{"compound": "Fe7Co5Ni2", "space_group": "P4/mmm", "system": "Pt incorporated on the Fe sublattice (site 4 of 4), 7.14% Pt doping", "method": "r2SCAN", "lattice parameter a [angstrom]": 2.833, "unit-cell parameter c [angstrom]": 20.17, "average nearest-neighbor distance at the 14-coordinate dopant site [angstrom]": 2.710, "change in cell volume per atom [%]": 0.955}
{"compound": "CsRbPdSe2", "space_group": "Imm2", "method": "HSE06", "calculated minimum vertical band gap [eV]": 2.442}
{"compound": "RbMoPO5Cl(100)", "space_group": "P4/nmm", "system": "film thickness 9.7 Å", "method": "PBEsol", "E_vac − E_CBM [eV]": 4.54}
{"compound": "high-pressure clinoenstatite (magnesium metasilicate)", "space_group": "C2/c", "system": "Sb incorporated on the Si sublattice, 1/12 substitution", "method": "HSE06", "remark": "doubtful: it includes the strain energy of another functional's geometry", "substitution energy [eV]": 7.01}
{"compound": "chalcopyrite cadmium germanium arsenide", "space_group": "I-42d", "system": "Fe incorporated on the Cd sublattice, 1/8 substitution", "method": "r2SCAN", "lattice parameter a [angstrom]": 5.953, "unit-cell parameter c [angstrom]": 11.25, "average nearest-neighbor distance at the 4-coordinate dopant site [angstrom]": 2.480, "change in cell volume per atom [%]": -1.524}
{"compound": "La2RhBi4", "space_group": "P-4m2", "method": "r²SCAN+D3(BJ)", "DOS within ~0.4 eV of E_F [states/eV per atom]": 0.676}
{"compound": "HfNi4Au", "space_group": "F-43m", "method": "r2SCAN", "lattice parameter a [angstrom]": 6.749}
{"compound": "Sn3Cu2Ag", "space_group": "R-3c", "method": "PBEsol", "formation energy [eV atom⁻¹]": -0.02}
{"compound": "Cd2HgSSe2(100)", "space_group": "I-4m2", "system": "film thickness 6.4 Å", "method": "r2SCAN", "surface energy γ [J/m²]": 0.35}
{"compound": "wattersite CrHg5O6", "system": "Ga incorporated on the Hg sublattice (site 1 of 3), 1/10 substitution", "method": "HSE06", "remark": "doubtful: it includes the strain energy of another functional's geometry", "substitution energy [eV]": -2.70}
{"compound": "VPt2S4Te2", "space_group": "C2/m", "system": "sheet, 1 monolayer", "method": "HSE06+D3(BJ)", "remark": "doubtful", "magnetization M [μ_B/atom]": 0.14}
{"compound": "FeCoHfSi2", "space_group": "I-4m2", "method": "HSE06", "calculated E_gap [eV]": 0.00}
{"compound": "α-diniobium carbide(010)", "space_group": "Pnma", "system": "film thickness 9.2 Å", "method": "r²SCAN+SOC", "DOS within ~0.2 eV of E_F [states/eV per atom]": 0.518}
{"compound": "CaCo2As2", "space_group": "Cmme", "method": "PBEsol", "DOS within ~0.4 eV of E_F [states/eV per atom]": 0.704, "spin polarization near the Fermi level [%]": 5.81, "largest atomic spin magnetic moment [Bohr magnetons]": 0.521, "experiment": "CaCo2As2 (I4/mmm): ordered moment = 0.37 μB (for Co, 10 K, saturation magnetisation)"}
{"compound": "Ga4AlIn3As6Sb2", "space_group": "Cm", "method": "PET-MAD-S 1.6 (machine-learned potential)", "formation energy [eV atom⁻¹]": -0.35}
{"compound": "ZrTiAg(001)", "space_group": "P4/nmm", "system": "film thickness 9.3 Å", "method": "r2SCAN", "work function φ [eV]": 4.19}